Ba₂NiTaO₆ in Fm3̄m, no. 225 / DFT (r2SCAN) / magnetic moment 0.10 μB per atom
Hg₅Br₃Cl in Cm, no. 8 / r2SCAN+D3 / mean atomic volume 29.6 Å3/atom
LiMnSnS₄ in P4₁22, no. 91 / DFT (r2SCAN) / maximum local magnetic moment 3.64 Bohr magnetons / net magnetization 0.00 T / E(lowest non-FM order) − E(FM) -25 meV per magnetic atom
RbMnO₂ in I4̄2d, no. 122 / r2SCAN+U / formation energy per atom -1.79 eV/atom
Cs₃Fe₄(PO₄)₄ in P1, no. 1 / DFT (r2SCAN) / mean atomic volume 17.2 Å3/atom
Cu₃CdTi₄O₁₂ in Im3̄, no. 204 / DFT (PBE) / calculated band gap E_g 0.50 eV
CsUTiTe₅ in Pmma, no. 51 / r2SCAN+rVV10 / formation energy per atom -1.02 eV/atom
CsLiRu₂O₆ in P3̄1m, no. 162 / r2SCAN+rVV10 / calculated band gap E_g 1.38 eV
Tl₃Mo₃Se₄ in P6₃/m, no. 176, no spin / DFT (r2SCAN) / formation energy per atom -0.54 eV/atom
FeNi₆Ge in Fm3̄m, no. 225 / DFT (r2SCAN) / formation energy per atom -0.16 eV/atom
Li₁₀Hg₂O₇ in Fmm2, no. 42 / DFT (r2SCAN) / formation energy per atom -1.66 eV/atom
C₂N₂S in Cmce, no. 64 / r2SCAN+D4 / density ρ 1.42 g cm⁻³ / decomposition energy ΔE_d (compound minus competing phases) 670 meV atom⁻¹
La₂Cu₈Zn₉ in R3̄m, no. 166 / DFT (r2SCAN) / density ρ 7.90 g cm⁻³ / decomposition energy ΔE_d (compound minus competing phases) 30 meV atom⁻¹ / cohesive energy (E_coh) 2.96 eV/atom / total DOS at the Fermi energy 0.38 per eV per atom
La₃Au₄Si₄ in P4̄m2, no. 115 / DFT (r2SCAN) / mean atomic volume 21.6 Å3/atom
Ba₄CoRe₂O₁₂ in R3̄m, no. 166 / DFT (r2SCAN) (remark: the magnetic order is undecided) / maximum local magnetic moment 2.63 Bohr magnetons / net magnetization 0.13 T / E(lowest non-FM order) − E(FM) 0.0 meV per magnetic atom; vs experiment: saturation moment per atom = 0.08421 μB (powder, 1.8 K, SQUID saturation magnetization)
LiBO2 in Cmc21 / hybrid DFT (HSE06) / formation energy per atom -2.42 eV/atom; vs experiment: LiBO2 (P21/c): formation enthalpy = -1032.2 kJ/mol (298.15 K)
Cs₅AgTe₂Se in Cccm, no. 66 / DFT (r2SCAN) / mean atomic volume 52.6 Å3/atom
Li₅Sn in Cmcm, no. 63 / DFT (r2SCAN) / mean atomic volume 17.7 Å3/atom
HfAl in Pm3̄m, no. 221 / DFT (r2SCAN) / mean atomic volume 18.6 Å3/atom
Ba₂CuTeO₆ in C2/m, no. 12 / DFT (r2SCAN) / mean atomic volume 14.2 Å3/atom; vs experiment: Ba2CuTeO6 (I4/m): volume = 13.50 Å³/atom (diffraction)
Ir₂NbAl in P6₃/mmc, no. 194 / DFT (PBE) / formation energy per atom -0.65 eV/atom
ZnAu₂RhO₄ in P2/m, no. 10, compare: mixture / LDA against the same mixture / energy above the competing phase assemblage in the local-density approximation 22 meV atom⁻¹
VMnB₄ in P6/mmm, no. 191 / DFT (r2SCAN) / formation energy per atom -0.55 eV/atom
As₂Se₃ in P3̄m1, no. 164 / r2SCAN+rVV10 / calculated minimum vertical gap between the valence and conduction bands 0.66 eV; vs experiment: As2Se3 (phase not stated): smallest direct gap = 2.2 eV (single crystal, optical absorption and photoconduction)